We ran PBE+D3(BJ) on a two-dimensional (2D) nanosheet of CdGeCl6 (R3) (2 layers) and found that its average nearest-neighbor distance is 2.369 angstrom, its height difference Δz between the highest and lowest atoms is 8.572 angstrom and its average layer spacing d_avg is 5.814 angstrom.

In experiments on SnSSe (alloy, P-3m1), the band gap is 1.59 eV (nanostructure, diffuse reflectance). When a sheet of SnSSe (P3m1) (3 layers) is calculated with GLLB-SC, the computed energy band gap is 1.43 eV.

When a neutral V_{N} center (site 1 of 3) in Ta2Nb2CN3 (P3m1) (32-atom cell, from the pure elements) is calculated with GGA-PBEsol (remark: doubtful: it includes the strain energy of another functional's geometry), the defect formation enthalpy ΔH_f is 3.24 eV.

When the Zn2SeTe (11-20) surface (R3m) (8.4 Å film) is calculated with GGA-PBE, the average nearest-neighbor distance is 2.488 angstrom, the slab thickness between the outermost nuclei is 7.068 angstrom and the minimum nearest-neighbour distance is 2.422 angstrom.

We ran EAM (force field) on Fe3CoPdNi (Amm2) and found that its frequency of the lowest Γ-point optical mode (negative values denote imaginary frequencies) is 138.8 cm^-1.

When a Bi_{Sc} center in ScTaH2 (Pmmm) (under -0.75% of biaxial strain in the (001) plane ({001} on the underlying tetragonal axes), 12.5% Bi) is calculated with GGA-PBE, the density of electronic states g(E) within roughly 0.4 eV on either side of the Fermi level is 0.404 states/eV per atom.

We ran MACE-MPA-0 (machine-learned potential) on Cd2TeSe (P-4m2) and found that its atomic volume is 33.3 Å³ per atom.

We ran DFT-LDA on a two-dimensional (2D) nanosheet of Ge3Si3P4As2 (Cm) (1 layer) and found that its computed energy band gap is 1.51 eV.

We ran DFT-LDA on the (110) surface of Cs2MoTlF6 (Fm-3m) (10.1 Å film) (remark: doubtful: it includes the strain energy of another functional's geometry) and found that its specific surface energy is 0.37 J m-2.

When the beta-MoGe2 (0 0 1) surface (8.2 Å film) is calculated with PET-OMAD-S (machine-learned potential), the specific surface energy is 1.63 J m-2.

We ran r2SCAN+D3(BJ) on a P_{Se} center (site 3 of 4) in WMo2ReSe8 (Imm2) (12.5% P) and found that its unit-cell edge length a is 3.310 angstrom, its b lattice parameter is 24.97 angstrom, its c lattice constant is 5.686 angstrom, its ⟨d_NN⟩ (dopant site, 3-fold coordination) is 2.410 angstrom and its volume change per atom is -4.051 %.

We ran GGA-PBEsol on a neutral V_{O} center (site 2 of 4) in Hf3ZrO8 (P-4m2) (48-atom cell, from the pure elements) (remark: doubtful: it includes the strain energy of another functional's geometry) and found that its defect formation enthalpy ΔH_f is 6.28 eV.

Experiment gives CdAs2 (I4122) a = 7.954, c = 4.678 Å. We ran r²SCAN on CdAs2 (I4122) and found that its unit-cell edge length a is 8.058 angstrom and its c lattice constant is 4.714 angstrom.

When a neutral H_{i} center in PbSnSSe (R3m) (28-atom cell, from the pure elements) is calculated with PET-OMat-S (machine-learned potential), the defect formation enthalpy ΔH_f is 0.95 eV.

We ran DFT-LDA on a neutral V_{Mg} center in MgTe (P6422) (24-atom cell) and found that its maximum local spin moment is 0.001 μ_B.

We ran GGA-PBEsol on the Li4PH (0 0 1) surface (I41/a) (6.0 Å film) and found that its electron affinity (EA) is 1.93 eV.